DFT results

formula	space group	system	experiment	theory	remark	result
AlMoV$_{4}$	P4/mmm, No. 123	-	-	DFT (LDA)	-	density of states within about 0.4 eV of the Fermi level 0.983 states/eV per atom
KGeSb	P3m1, No. 156	-	-	PBE0	-	volume 32.1 Å³/atom
BaAuGaSn2	I4mm	-	-	r2SCAN+SOC	-	volume 26.1 Å³/atom
Zr$_{4}$Te$_{3}$Se	I4mm, No. 107	-	-	PET-OMat-S (machine-learned potential)	doubtful: it includes the strain energy of another functional's geometry	energy of mixing from ZrTe and ZrSe in the P4/nmm structure 8.951 meV/atom
SrLiSb	P4/nmm, No. 129	-	-	DFT-r2SCAN	-	lowest optical phonon at the zone centre (negative if imaginary) 75.06 cm⁻¹
B$_{7}$N$_{5}$P$_{2}$	I-4m2, No. 119	-	-	DFT-r2SCAN	-	mean electron mass 0.89 m_e
TlSb2O4Br	P4/mmm	-	-	DFT-r2SCAN	-	mean electron mass 0.29 m_e
Sn$_{4}$Au$_{2}$Pd	R-3m, No. 166	uniaxial strain ∥ [0001]: +3%	-	PET-MAD-S 1.6 (machine-learned potential)	without LO-TO splitting	top optical phonon 162 cm-1
Cu2HgZrSe2Te2	Fmm2	-1% biaxial strain in the (100) plane	-	DFT-PBEsol	without LO-TO splitting	top optical phonon 263 cm-1
vanadium monophosphide	I4$_{1}$md, No. 109	-	VP (P63/mmc): volume = 13.62 Å³/atom (diffraction)	DFT-PBEsol	-	volume 12.9 Å³/atom
ScGa$_{2}$AsS$_{3}$	Cm, No. 8	-	-	DFT-r2SCAN	-	lattice constant a 13.68 Å; lattice constant b 3.880 Å; lattice constant c 6.572 Å; density 3.423 g/cm³; mean distance to the nearest neighbour 2.308 Å; β of the conventional cell 98.68 °
Zn$_{2}$HgSeTe$_{2}$	P3m1, No. 156	-	-	r2SCAN+D3(BJ)	doubtful: the gap is so narrow that the bands may be crossed or inverted	computed band gap 0.12 eV
LuK$_{3}$BrCl$_{5}$	P1, No. 1	-	-	DFT-r2SCAN	-	computed smallest direct gap 5.614 eV
rhombohedral tetraaluminium tricarbide	R-3m, No. 166	sheared by +3.6% between the [0001] and [11-20] axes	unstrained Al4C3 (R-3m): band gap = 3.0 eV (approximate value)	DFT-HSE06	-	computed band gap 2.07 eV
Al$_{4}$La$_{4}$SeS	C2/m, No. 12	-	-	DFT-HSE06	-	volume 26.0 Å³/atom
NiCrBaAs$_{2}$	I-4m2, No. 119	-	-	PET-OMat-S (machine-learned potential)	-	bulk modulus 60 GPa
scheelite-type CaMoO4	I41/a	+1% uniaxial strain along [001]	unstrained CaMoO4 (I41/a): volume = 12.98 Å³/atom (diffraction)	r2SCAN+rVV10	-	volume 12.9 Å³/atom
SnKH	Ama2, No. 40	-	-	DFT-PBEsol	-	mean electron mass 0.42 m_e
MnCu8	I4/mmm	-	-	DFT (LDA)	not the ground state	density of states within about 0.2 eV of the Fermi level 0.449 states/eV per atom; spin polarisation near the Fermi level -40.83 %; largest spin moment on one atom 3.584 μB
Sr$_{4}$AsP$_{11}$	P1, No. 1	-	-	PET-OMat-S (machine-learned potential)	-	shear modulus (Hill average) 15.28 GPa; Young's modulus (Hill average) 39.14 GPa; Poisson's ratio (Hill average) 0.281; longitudinal speed of sound in a polycrystal 3.914 km/s; transverse speed of sound in a polycrystal 2.162 km/s; elastic Debye temperature 247.5 K
IrTa	Pnma, No. 62	-	IrTa (Pmma): volume = 15.47 Å³/atom (diffraction)	rev-vdW-DF2	-	volume 16.2 Å³/atom
Cs2PoBrCl5	I4mm, No. 107	-	-	DFT-r2SCAN	-	energy of formation -1.60 eV/atom
elemental antimony	C2/m, No. 12	-	-	rVV10	-	highest zone-centre vibration of the computed cell 147.9 cm⁻¹
Zn$_{2}$Hg$_{2}$SSe$_{3}$	R3m, No. 160	-	-	DFT-r2SCAN	-	energy of formation -0.52 eV/atom